PET-OMat-S (machine-learned potential) gives In<sub>3</sub>CuCo (space group P3m1, no. 156) a volume of 18.7 Å³ per atom.
DFT (PBE) predicts that MnZnGe (space group P21/m) has a volume of 14.3 Å³ per atom.
MACE-MPA-0 (machine-learned potential) predicts that Gd2SiWO8 (space group I-4) has a volume of 12.4 Å³ per atom.
DFT (LDA) gives Na<sub>5</sub>NF<sub>2</sub> (space group P4/mmm, no. 123) (at p = 12 GPa) a volume of 12.7 Å³ per atom.
DFT (LDA) gives HgNiF<sub>3</sub> (space group Pm-3m, no. 221) (↑↓↑↓ spin stacking of (111) planes) a volume of 11.9 Å³ per atom.
rSCAN gives Hf2Zr2VN5 (space group R-3m) a volume of 11.2 Å³ per atom.
PET-OMat-S (machine-learned potential) predicts that Hg<sub>2</sub>AsF (space group P-6m2, no. 187) (-0.75% (0001) biaxial strain) has a volume of 24.4 Å³ per atom.
PET-MAD-S 1.6+D3(BJ) (machine-learned potential) gives SnTiBa<sub>2</sub>O<sub>6</sub> (space group P4mm, no. 99) (uniaxial [110] strain of +1.5%) a volume of 13.5 Å³ per atom.
MS2 predicts that CsCl-type ZnLa (space group Pm-3m, no. 221) has a volume of 25.4 Å³ per atom. In the lab, ZnLa (Pm-3m) shows a volume of 26.37 Å³/atom (diffraction).
MACE-MPA-0 (machine-learned potential) gives silver phosphate (space group P-43n, no. 218) a volume of 14.4 Å³ per atom. Experiment gives it a volume of 13.68 Å³/atom (diffraction).
DFT (LDA) predicts that zinc-blende GaN (space group F-43m) has a volume of 11.2 Å³ per atom. As measured, GaN (P63mc) has a volume of 11.52 Å³/atom (diffraction).
DFT (PBEsol) gives titanium nitride (space group P6<sub>3</sub>/mmc, no. 194) a volume of 9.3 Å³ per atom. When TiN (Fm-3m) is measured, the volume is 9.51 Å³/atom (diffraction).
SevenNet-0+D3(BJ) (machine-learned potential) gives BaSrHfZrO6 (space group P4/nmm) a volume of 14.6 Å³ per atom.
GFN1-xTB (tight binding) predicts that Mo<sub>2</sub>Nb<sub>2</sub>S<sub>7</sub>Se (space group P3m1, no. 156) has a volume of 17.1 Å³ per atom.
DFT (PBEsol) gives Sn3Ge3N8 (space group Pm) a volume of 14.2 Å³ per atom.
DFT (r2SCAN) gives HfNbO4 (space group P2_1/c, #14) a volume of 12.2 Å³ per atom.
SevenNet-0 (machine-learned potential) predicts that Al<sub>2</sub>LuScO<sub>6</sub> (space group Pmma, no. 51) has a volume of 10.0 Å³ per atom.
DFT (PBE) predicts that lonsdaleite-type tin has a volume of 37.2 Å³ per atom. Measurements on Sn (I41/amd) find a volume of 27.06 Å³/atom (298 K, diffraction).
DFT (PBE) gives Pd<sub>5</sub>PtGe<sub>2</sub>Si (space group Pm, no. 6) (uniaxial [100] strain of -1%) a volume of 15.2 Å³ per atom.
PET-OMat-S (machine-learned potential) gives GeSiCSn (space group Cm, no. 8) a volume of 19.4 Å³ per atom.
DFT (PBE) gives PbGe11 (space group P3m1) a volume of 25.3 Å³ per atom.
SevenNet-0 (machine-learned potential) predicts that cubic perovskite cesium cadmium fluoride (-1% (001) biaxial strain) has a volume of 18.8 Å³ per atom.
PET-OMat-S (machine-learned potential) predicts that gamma′-Fe4C (space group Pm-3m) (+1% biaxial strain in the (001) plane) has a volume of 10.8 Å³ per atom.
PET-OMAD-S (machine-learned potential) predicts that Al8P4Sb3As (space group R3m) (-1.5% biaxial strain in the (0001) plane) has a volume of 23.2 Å³ per atom.
MACE-MPA-0 (machine-learned potential) predicts that Ga3AlSb3As (space group Amm2) has a volume of 28.2 Å³ per atom.
DFT (PBE) predicts that rock-salt silicon carbide (space group Fm-3m, no. 225) has a volume of 8.3 Å³ per atom. In the lab, SiC (R3m) shows a volume of 10.35 Å³/atom (diffraction).
PET-MAD-S 1.6 (machine-learned potential) predicts that W<sub>2</sub>GaCuO<sub>8</sub> (space group P2, no. 3) has a volume of 10.7 Å³ per atom.
LAK gives strontium hydride fluoride (space group F-43m, no. 216) a volume of 16.6 Å³ per atom.
SevenNet-0 (machine-learned potential) gives TiZrCa<sub>2</sub>O<sub>6</sub> (space group P4mm, no. 99) (remark: doubtful: it relaxed to a cell whose proportions differ from the given one's by over 8%) a volume of 14.2 Å³ per atom.
optB88-vdW predicts that tantalum pentoxide (space group Pmm2, no. 25) has a volume of 12.6 Å³ per atom. Measurements on Ta2O5 (Pmmm) find a volume of 12.73 Å³/atom (diffraction).
PW91 gives rutile SnO2 (space group P42/mnm) a volume of 13.0 Å³ per atom. In experiments on SnO2 (P42/mnm), the volume is 11.91 Å³/atom (diffraction).
MACE-MPA-0 (machine-learned potential) predicts that monoclinic ordered InGa<sub>0.5</sub>Al<sub>0.5</sub>O<sub>3</sub> (space group Cm) (+2% isotropic strain within the (001) plane) has a volume of 12.6 Å³ per atom.